Computed values

| Crystal | Space group | System | Theory | Calculated band gap Eg [eV] | measured |
|---|---|---|---|---|---|
| MgCd2HgTe4 | P-42m | at 3 gigapascals | HSE06 | 1.64 | - |
| B7P2As3Sb2 | R3m | +3.6% biaxial strain in the (11-20) plane | CAM-B3LYP | 3.49 | - |
| Zn3CdS4 | Pm-3m | - | LDA | 0.00 | Cd0.25Zn0.75S (alloy, P63mc): band gap 3.2 eV (film, optical absorption) |
| Sc2TiInO | P4/mmm | - | WC | 0.00 | - |
| ZnGe2O5 | C2/c | - | DD-RSH-CAM | 5.85 | - |
| ZrTiNi2Ge4 | P4mm | at 10 gigapascals | HSE06 | 0.00 | - |
| Li2HfO3 | C2/m | - | GW (G0W0 from r²SCAN) | 6.93 | - |
| CaIrCu | Imma | same cell size and shape as CaIrPd | HSE06 | 0.00 | - |
| MnIr2Al | Fm-3m | same cell size and shape as MnCo2Al | r2SCAN | 0.00 | - |
| SrRh2B2N | I4/mmm | at 2.5 gigapascals | PBEsol | 0.00 | - |
| Ni4SiAs3 | P-6m2 | - | HSE12s+SOC | 0.00 | - |
| Au2SiS3 | Cmc21 | - | r2SCAN | 1.68 | - |
| monoclinic Cu2GeS3 | - | +1.5% equibiaxial strain in (001) | HISS | 1.99 | unstrained Cu2GeS3 (Cc): band gap 1.59 eV (exciton photoluminescence) |
| rhombohedral Bi | R-3m | +1.5% axial strain in the [1-100] direction | PBEsol | 0.00 | unstrained Bi (R-3m): smallest direct gap 0.01 eV (0 K, L-point gap of a semimetal, indirect band overlap) |
| KMgCuS2 | P2/c | - | r2SCAN | 2.79 | - |
| In3Al3PSb5 | P3m1 | - | WC | 0.00 | - |